Calculations on Hf3 O8 Ti1 [R-3m, #166] (pressure: 15 GPa) with r2SCAN+rVV10 yield a m_e* of 2.42 m_0.
Calculations on CH4N2Se [P-421m, #113] with rVV10 yield a m_e* of 1.78 m_0.
Calculations on monoclinic AlNbO4 with DFT (PBEsol) (remark: doubtful) yield a m_e* of 1.29 m_0.
Calculations on Br4 Cs1 Li2 Rb1 [Imm2, #44] (applied [100]–[010] shear of +3.6%) with r2SCAN+D3(BJ) yield a m_e* of 0.39 m_0.
With GFN1-xTB (tight binding), we obtain for willemite-II Si3N4 ((001)-plane biaxial strain: +1%) a m_e* of 0.75 m_0. Experiment gives Si3N4 (amorphous) an electron mass of 0.5 m_e (film, approximate value).
With DFT (r2SCAN), we obtain for B1 ZnO (uniaxial [111] strain of -0.5%) a m_e* of 0.22 m_0. In the lab, unstrained ZnO (P63mc) shows an electron mass of 0.3 m_e.
Calculations on Al4 As4 Te1 Zn1 [R3m, #160] with DFT (r2SCAN) yield a m_e* of 0.35 m_0.
With MS2, we obtain for GaAl5P5As [P3m1] (-1.2% biaxial strain in the (0001) plane) a m_e* of 0.33 m_0.
Calculations on ScCr2AlO6 [R3] with DFT (r2SCAN) yield a m_e* of 2.22 m_0.
With vdW-DF-cx, we obtain for InGaP2 [P3m1] (-0.75% biaxial strain in the (0001) plane) a m_e* of 0.09 m_0. Experiment gives InGaP2 (alloy, F-43m) an electron mass of 0.092 m_e (film, optically detected cyclotron resonance).
Calculations on Ag2 As2 Cs3 K1 [Pm, #6] (using the Cs3KAg2P2 cell parameters) with TPSS (remark: doubtful) yield a m_e* of 0.45 m_0.
Calculations on Al1 Ga4 In1 N6 [R3, #146] with DFT (PBEsol) yield a m_e* of 0.17 m_0.